First-principles data

[MACE-MPA-0 (machine-learned potential)] cubic SrTiO3 in Pm-3m, +2.4% uniaxial strain along [110]: V/N = 12 Å^3/atom; vs experimental value: unstrained SrTiO3 (Pm-3m): volume 11.91 Å³/atom (diffraction)
[PBE] Sr2TiGeO6 in Fm-3m: ρ = 5.499 g/cm3, mean nearest-neighbour (NN) spacing = 2.095 Å, a-axis lattice constant = 7.792 Å, average distance from the Ti site to its 6 nearest neighbors = 1.973 Å
[LDA] MnTaPSb in P3m1, no. 156, under 2 GPa pressure: magnetic moment = 0.4 μ_B/atom
[PBEsol] Nb2Zr3Al in R32, no. 155: electronic DOS in a window of about ±0.2 eV centered on the Fermi energy = 1.163 states/eV per atom